DFT results

GGA-PBE predicts that Pb2FeNbO6 (space group Fm-3m, No. 225) (at 5 GPa) has a largest on-site spin moment of 4.203 μB. Experimentally, PbFe0.5Nb0.5O3 (alloy, rhombohedral perovskite, R3) at ambient pressure has an ordered moment of 2.55 μB (polycrystal, for Fe, 4.2 K, neutron diffraction).
GGA-PBEsol predicts that MnIn2O4 (space group Fd-3m) has a largest on-site spin moment of 4.373 μB.
GGA-PBEsol predicts that AgCrS2 (space group R3m) (+2% uniaxial strain along [0001]) has a largest on-site spin moment of 2.785 μB. When unstrained AgCrS2 (R3m) is measured, the ordered moment is 2.66 μB (for Cr, 1.5 K, neutron powder diffraction).
HSE predicts that a two-dimensional (2D) nanosheet of cobaltous chloride has a largest on-site spin moment of 2.682 μB.
GGA-PBE gives sodium iron trifluoride (space group Cmcm, No. 63) (+1.5% biaxial strain in the (010) plane, other dimensions held) a largest on-site spin moment of 3.566 μB. In the lab, unstrained NaFeF3 (Pnma) shows an ordered moment of 4.246 μB (for Fe, 2 K, neutron powder diffraction).
r²SCAN gives V2PO5 (space group C2/c, No. 15) a largest on-site spin moment of 2.350 μB. Experimentally, it has an ordered moment of 1.2 μB (single crystal, for V, 4 K, single-crystal neutron diffraction).
GGA-PBE predicts that CdMnTe2 (space group R3m, No. 160) (remark: not the ground state) has a largest on-site spin moment of 4.199 μB and a structural energy difference relative to the Pmn21 form of -0.58 meV/atom.
r²SCAN predicts that Li5Fe7O12 (space group C2, No. 5) has a largest on-site spin moment of 4.050 μB.
r²SCAN0 gives CdCl2-type nickelous iodide (space group R-3m, No. 166) (remark: not the ground state) a largest on-site spin moment of 1.572 μB. In experiments on it, the ordered moment is 1.6 μB (for Ni, 4.2 K, neutron diffraction).
GGA-PBEsol gives manganese silicon nitride (space group Cm, No. 8) (-3% uniaxial strain along [001]) a largest on-site spin moment of 1.850 μB, an E_strain of 13.34 meV/atom and an axial stress under uniaxial loading (tensile positive) of -15.02 GPa.
r²SCAN gives TiHf2VO8 (space group Pmmm, No. 47) a largest on-site spin moment of 1.014 μB.
GGA-PBEsol predicts that TiVO4 (space group P21/m, No. 11) (-3% uniaxial strain along [010], other dimensions held) has a largest on-site spin moment of 0.651 μB, an E_strain of 6.532 meV/atom and an axial stress under uniaxial loading (tensile positive) of -4.144 GPa.
PBE+U gives Ba3Ti4V2O15 (space group C2, No. 5) a largest on-site spin moment of 1.020 μB.
r²SCAN predicts that NaCoZrF7 (space group Cmcm, No. 63) has a largest on-site spin moment of 2.760 μB.
PBEsol+U gives CdCoF4 (space group Cmmm, No. 65) (spins alternating (010) planes) a largest on-site spin moment of 2.804 μB.
GGA-PBE predicts that Ba3Co4Pt4 (space group Cmcm, No. 63) has a largest on-site spin moment of 1.700 μB.
GGA-PBE predicts that Pr2TiAlO6 (space group R-3, No. 148) (-0.5% uniaxial strain along [0001]) has a largest on-site spin moment of 2.126 μB.
PBE+U gives CsVMoO6 (space group Imma, No. 74) a largest on-site spin moment of 0.000 μB.
GGA-PBE gives Y2NiSi3 (space group P6/mmm, No. 191) a largest on-site spin moment of 0.000 μB.
GGA-PBE predicts that VFeNi6 (space group Fm-3m, No. 225) has a largest on-site spin moment of 3.097 μB.
GGA-PBEsol gives LiCrPBr (space group P3m1, No. 156) (+4.5% biaxial strain in the (0001) plane, other dimensions held) a largest on-site spin moment of 3.000 μB, an E_strain of 28.37 meV/atom and a direction-averaged in-plane stress σip (positive for tension) of 5.408 GPa.
GGA-PBE gives Mn2PCl (space group R3m) a largest on-site spin moment of 3.787 μB.
GGA-PBE predicts that RbNiI3 (space group P63/mmc, No. 194) has a largest on-site spin moment of 1.263 μB.
PBE+U predicts that LiCrO2 (space group C2/m) has a largest on-site spin moment of 2.887 μB. As measured, LiCrO2 (R-3m) has an ordered moment of 2.68 μB (for Cr, give or take 0.13).